Simulation summary

Crystal	Symmetry	System	expt.	Theory	Remark	net magnetic moment μ [μB per atom]
cubic VBaS₃	#221	pressure: 4 GPa	-	r²SCAN	doubtful	0.19
cubic In₂Pu	#227	-	-	HSE	-	1.99
tetragonal ZnNi₂Co	#123	-	-	HSE	-	0.70
tetragonal Fe₄UC₄	#87	-	-	mBEEF	-	0.57
tetragonal CrRaS₂	#129	ferromagnetic configuration	-	r²SCAN	-	1.00
hexagonal Sn₅GaMn₆Zr	#187	-	-	optPBE-vdW	-	1.00
VRuFeIn	F-43m	on the lattice of TaRuFeIn	-	GGA-PBEsol	-	0.00
GdNi4In	F-43m	-	saturation moment per atom = 1.15 μB (powder, 2 K, SQUID magnetometry)	HSE	doubtful	0.89
isoferroplatinum (Pt₃Fe)	-	under uniaxial strain of +1.6% in the [111] direction	unstrained Fe0.25Pt0.75 (alloy, Fm-3m): saturation moment per atom = 0.94 μB (4.2 K, magnetization)	WC	not the ground state	1.08
tetragonal Co₂Rh₂Y₄BC	#139	under uniaxial strain of -0.5% in the [001] direction	-	HSE	-	0.26
trigonal OsMnBaO₆	#149	-3% isotropic strain within the (0001) plane	-	HSE	doubtful	0.11
monoclinic PdMnSeS₃	#8	+1.6% [010] uniaxial strain, lateral dimensions fixed	-	HSE	-	0.50
KNaNpCl6	Cm	-	-	HSE	-	0.33
tetragonal MnMgSe₂	#115	pressure: 6 GPa	-	WC	-	1.25
tetragonal AmOCl	#129	under uniaxial strain of +1.5% in the [110] direction	-	HSE	-	2.00
MnGe	P213	spins parallel	MnGe (cubic B20 (FeSi type), P213): saturation moment per atom = 1 μB (ceramic, high-field magnetisation)	r²SCAN	-	1.23